Simulation summary

With r²SCAN, we obtain for rutile TiO₂ a volumetric mass density of 4.250 g/cm3, an average nearest-neighbor distance ⟨dNN⟩ of 1.948 Å, a unit-cell edge length a of 4.597 Å, a lattice constant c of 2.954 Å and a mean distance d_avg of the 6 nearest atoms from the Ti site of 1.959 Å. In experiments on it, the density is 4.24 g/cm³ (rutile, specific gravity) and a = 4.59, c = 2.96 Å (powder, X-ray diffraction).

With GGA-PBE, we obtain for Ti₂SiN (space group R3̄m) a mean atomic volume of 12.6 Å3/atom.

Calculations on TaAg₃ (space group Pm3̄m) (same cell size and shape as TaRu₃) with PET-OMAD-S (machine-learned potential) yield a G_VRH of 43.02 GPa, an aggregate Young's modulus Y (VRH) of 124.2 GPa, an elastic stiffness constant C11 of 376.2 GPa, an elastic stiffness constant C12 of 356.0 GPa, an elastic stiffness constant C44 of 100.0 GPa and a νH of 0.443.

Calculations on PbSi₅Ge₆ (space group P3m1) with SCAN (remark: doubtful: it includes the strain energy of another functional's geometry) yield a formation energy of 0.13 eV atom⁻¹.

Calculations on a free-standing 2D crystal of ScSbSe₂Te (ε_biax = +0.5% in plane) with DFT-LDA (remark: doubtful) yield an ionization energy of 4.87 eV.

With GGA-PBE, we obtain for TiZr₂NbN₄ (space group Cmmm) (same cell size and shape as HfZr₂NbN₄) a DOS within ~0.2 eV of EF of 0.460 states/eV per atom.

Calculations on MgZn₂Se₃ (space group P3m1) with GGA-PBEsol yield an elastic stiffness constant C13 of 36.67 GPa, an elastic stiffness constant C33 of 105.2 GPa, an elastic stiffness constant C44 of 17.35 GPa, a νH of 0.331, a longitudinal acoustic velocity (polycrystalline average) of 4.369 km/s and a transverse sound velocity vt of the polycrystalline aggregate of 2.195 km/s.

With GGA-PBE, we obtain for WGa₃ (space group I4/mmm) a formation energy of 0.20 eV atom⁻¹.

With GGA-PBE, we obtain for NiAs-type CrTe (space group P6₃/mmc) (biaxially strained by -1% in the (0001) plane) (remark: not the ground state) a unit-cell edge length a of 4.105 Å, a lattice constant c of 6.082 Å, a volumetric mass density of 6.719 g/cm3, an average nearest-neighbor distance ⟨dNN⟩ of 2.816 Å, a shortest bond length from Cr to its first coordination sphere of 2.816 Å and a distance from Cr to its farthest first-shell neighbor of 3.041 Å. When unstrained CrTe (hexagonal pyrrhotite structure, P63/mmc) is measured, a = 3.989, c = 6.224 Å.

With PBE+D3(BJ), we obtain for GaAl₂BN₄ (space group Cm) a mean atomic volume of 9.5 Å3/atom.

Calculations on MnNi₃ (space group P4/mmm) with GGA-PBE (remark: not the ground state) yield a magnetic moment per atom of 0.81 μB per atom. Experimentally, MnNi3 (Cu3Au type, Pm-3m) has a saturation moment per atom of 1.1 μB (0 K, ordered state).

Calculations on Li₂O (space group Fm3̄m) (biaxially strained by +3.6% in the (110) plane) with PBE+D3 yield an E_strain of 11.67 meV/atom and a mean in-plane normal stress in the tension-positive convention of 5.946 GPa.

With GGA-PBE, we obtain for NiAgCo₂ (space group P4/mmm) a mean atomic volume of 12.6 Å3/atom.

Calculations on a free-standing 2D crystal of PbBi₂Se₄ with revPBE+D3 yield an electron affinity of 4.89 eV.

With GGA-PBEsol, we obtain for Li₄PCl (space group R3̄m) a volumetric mass density of 1.466 g/cm3, an average nearest-neighbor distance ⟨dNN⟩ of 2.433 Å, a unit-cell edge length a of 4.183 Å, a lattice constant c of 21.13 Å and a mean distance d_avg of the 8 nearest atoms from the P site of 2.421 Å.

With PET-OMat-S+D3(BJ) (machine-learned potential), we obtain for In2TeSe (space group R3m) a wavenumber of the lowest-lying optical phonon at the Brillouin zone centre (negative if imaginary) of 36.16 cm-1.